Computed values

Task: estimate the r2SCAN meta-GGA result for a Na-on-Sr substitution (5-fold site) in HgSr₂P₂ [No. 36] (12.5% Na-doped).
Answer: computed largest energy gap near the Fermi level 0.781 eV and computed E_LUMO − E_HOMO 0.000 eV

Task: estimate the PET-MAD-S 1.6+D3(BJ) (machine-learned potential) result for a Ga-on-Zn substitution (site 1 of 2) in Zn₂Sr₂As₃ [No. 12] (1 out of 12).
Answer: energy of substitution 0.19 eV

Q: What does LAK give for SnSiS₂Te₂ [No. 4] (remark: doubtful: it includes the strain energy of another functional's geometry)?
A: The ΔEf is -0.34 eV per atom.

Q: What does PET-OMAD-S (machine-learned potential) give for YAlC [Cmcm]?
A: The ΔEf is -0.45 eV per atom.

Task: estimate the HISS result for MgAl2O4 [Cmcm].
Answer: computed largest energy gap near the Fermi level 8.491 eV and computed E_LUMO − E_HOMO 8.491 eV

Q: What does HISS give for MnO2 [Pnnm]?
A: The largest local magnetic moment (spin contribution) is 2.693 μB.
In experiments on MnO2 (P42/mnm), the ordered moment is 2.34 μB (for Mn).

Q: What does DFT-LDA give for the (001) surface of baryte (barium sulphate) (3.6 Å thick film)?
A: The ionisation energy is 6.24 eV.

Q: What does SG4 give for MoW₂S₄Te₂ [No. 8]?
A: The conduction-band effective mass is 0.62 m_e.

Task: estimate the rVV10 result for a neutral Bi antisite on the Sb site (next to 3 Se and 3 Te) in Bi₄Sb₂Se₃Te₆ [No. 156] (60-atom supercell, referenced to the pure elements).
Answer: ΔEf -0.33 eV

Q: What does rev-vdW-DF2 give for Zr2NbAu [P4/mmm]?
A: The D(E) averaged from about 0.2 eV below to about 0.2 eV above EF is 1.004 states/eV per atom and the average vF is 3.704 10⁵ m/s.

Q: What does r2SCAN meta-GGA give for a Si-on-Ga substitution in Al₂GaC [No. 194] (12.5% Si-doped)?
A: The unit-cell edge length a is 3.053 Å, the unit-cell parameter c is 13.14 Å, the doped-site bond distance d_avg, averaged over the 12 nearest neighbours is 2.941 Å and the volume change per atom is -0.592 %.

Task: estimate the r2SCAN meta-GGA result for ZnKP(112̄0) surface [No. 194] (8.1 Å thick film).
Answer: surface energy per unit area 0.58 J m⁻²

Task: estimate the r2SCAN meta-GGA result for a neutral Ge antisite on the Te site (next to 2 Ag, 1 Ge and 3 Sn) in Sn₃Ag₂GeTe₆ [No. 2] (36-atom supercell, referenced to the pure elements).
Answer: ΔEf 1.43 eV

Task: estimate the mBEEF result for InGaAl3P5 [Cm].
Answer: computed largest energy gap near the Fermi level 1.746 eV and computed E_LUMO − E_HOMO 1.746 eV

Task: estimate the r2SCAN meta-GGA result for a (110) film of W3GeSi5 (about 9 Å thick, with Sn for the outermost Ge).
Answer: work function 4.27 eV

Task: estimate the r²SCAN+SOC result for RaPo₃(100) surface [No. 127] (4.1 Å thick film) (remark: doubtful: it includes the strain energy of another functional's geometry).
Answer: surface energy per unit area 0.33 J m⁻²